Computed values

According to r²SCAN, triclinic MoSb2O6 (space group P-1, #2) has an atomic volume of 14.3 A^3/atom. In the lab, it shows a volume of 14.05 Å³/atom (diffraction).
At the r²SCAN level, orthorhombic iridium(IV) sulfide (IrS2) (space group Pnma, #62) shows a net spin moment of 0.00 μ_B/atom.
At the r2SCAN+rVV10 level, an interstitial carbon atom in cubic Sc3SbTe3 (space group I4132, #214) shows an E_b of one added C atom of -3.07 eV, a relaxation volume Ω_rel of an interstitial carbon atom of 8.5 Å3 and a change in total magnetic moment of the cell on adding one C atom of 0.00 Bohr magnetons.
According to r²SCAN, tetragonal Nb4Ni4Si7 (space group I4/mmm, #139) has an atomic volume of 13.1 A^3/atom.
According to RPBE, tetragonal ScCu2Si2 (space group I4/mmm, #139) (remark: +0.06 eV on another face) has a RPBE-calculated nitrogen adsorption energy ΔE_N* of -0.52 eV.
At the r²SCAN level, hexagonal Ho3Rh9Sn3Si2 (space group P-62m, #189) (remark: 4f moments left out) shows a net spin moment of 0.00 μ_B/atom.
At the r2SCAN+rVV10 level, hexagonal Sc2InSe (space group P63/mmc, #194) shows a ΔE_f of -1.15 eV/atom.
At the r²SCAN level, Rh5Pt (space group Cmmm) shows an elongation of the Wulff polyhedron of 1, an ECS flatness of 1.01, an average surface energy of the equilibrium crystal shape of 2.285 J m⁻², a formation energy ΔE_f for a 5 nm crystallite of 0.240 eV/atom and a sphericity of the Wulff shape of 0.93.
At the r2SCAN+DMFT at 600 K with a fixed double counting level, orthorhombic Fe6GaB2 (space group Immm, #71) (double counting: fixed, kelvin: 600) shows a magnetic-ion share of the DMFT DOS at the gap edge where that share is smaller (0 if gapless or if a wide band sets the gap) of 0.00 %.
At the r²SCAN level, tetragonal Ti4ZnAl5 (space group P4/m, #83) shows a shear modulus of 85 GPa and an E of 206 GPa.
At the r2SCAN+rVV10 level, the (22-1) surface of Cd2ZnTe3 (space group Cc) shows a γ_surf of 0.49 J m⁻².
At the r2SCAN, against HSE06's band edges level, Zr on Ta's site in Ta3O6N (space group Cm) shows a donor ionisation energy (E_C − E_D) of 2.37 eV, an ionisation energy of the defect's deepest level with respect to the closer band edge of 0.96 eV and a depth of the impurity acceptor level above the top of the valence band of 0.96 eV.
According to PBEsol, the monoclinic Sr3AgSn3(001) surface (space group C2/m, #12) has a γ_surf of 0.62 J m⁻².
At the r2SCAN+rVV10 level, the monoclinic Mg3Se2S(010) surface (space group Cc, #9) (another termination) shows a γ_surf of 0.67 J m⁻².
According to r²SCAN, Zr2PbC (space group P63/mmc) has a calculated density of 8.93 g/cm3, a ΔE vs. competing phases of -37 meV per atom, an atomisation energy per atom of 6.25 eV/atom and a total density of states (TDOS) at E_F of 0.41 per eV per atom. Experimentally, it has a density of 9.2 g/cm³ (M2AX (211 MAX phase), theoretical density from lattice parameters).
At the r²SCAN level, orthorhombic BaGeN2 (space group Pbca, #61) shows an atomic volume of 15.8 A^3/atom.
At the r²SCAN level, the (0001) surface of BaAl2Sb2O7 (space group R32) shows an ionization potential (IP) of 4.84 eV.
According to r²SCAN, monoclinic Zn8PdSc15O32 (space group C2/m, #12) (remark: the magnetic order is undecided) has a net spin moment of 0.02 μ_B/atom.
At the r²SCAN level, ZrTiB2 (space group Amm2) (remark: the magnetic order is undecided) shows a net spin moment of 0.06 μ_B/atom.
At the r2SCAN+D4 level, rhombohedral bismuth(III) telluride (space group R-3m, #166) (non-spin-polarized) shows an atomic volume of 35.4 A^3/atom. In experiments on Bi2Te3 (R-3m), the volume is 33.95 Å³/atom (diffraction).
According to r2SCAN+rVV10, orthorhombic LaPtSn2 (space group Cmcm, #63) has an average surface energy of the equilibrium crystal shape of 1.006 J m⁻², an area fraction of the dominant facet family in the Wulff shape of 49 %, an ECS flatness of 1.02, an elongation of the Wulff polyhedron of 1.2, a sphericity of the Wulff shape of 0.94 and a formation energy ΔE_f for a 5 nm crystallite of -0.756 eV/atom.
At the r2SCANh level, ZnSn2O5 (space group Cmcm) shows a computed band-gap energy of 2.59 eV.
According to r2SCAN+rVV10, tetragonal Tl5Hg2I4Br5 (space group I4/mcm, #140) has a B_0 of 21 GPa.
At the r²SCAN level, tetragonal dibarium magnesium disilicate (Ba2MgSi2O7) (space group P-421m, #113) shows an atomic volume of 15.2 A^3/atom.
At the r²SCAN level, tetragonal Ti3Re2Cd (space group P4/mmm, #123) shows a net spin moment of 0.00 μ_B/atom.
At the r²SCAN level, Mn2CoB2 (space group P4/mbm) shows a net spin moment of 1.39 μ_B/atom.
According to r²SCAN, the cubic Mg4Al6O12Te(110) surface (space group I-43m, #217) has an ionization potential (IP) of 5.54 eV.
According to r²SCAN, the triclinic ZnPt7(SO4)8(101) surface (space group P-1, #2) (remark: may be polar) has a γ_surf of 0.56 J m⁻².
At the PBEsol level, cubic PbPa15N16 (space group Im-3m, #229) shows a B_0 of 225 GPa.
At the r²SCAN level, the orthorhombic Fe2Ir(010) surface (space group Cmcm, #63) shows a ΔE_H* (r2SCAN) of -0.65 eV, a ΔE_S* (r2SCAN) of -1.88 eV and a r2SCAN adsorption energy of H relative to that of S of 1.23 eV.
At the r²SCAN level, orthorhombic Cs2NiSb2 (space group Cmcm, #63) shows a computed band-gap energy of 0.68 eV.
At the r2SCAN+rVV10 level, tetragonal Mg3ZrCd4 (space group P4/mmm, #123) shows a ΔE_f of -0.12 eV/atom.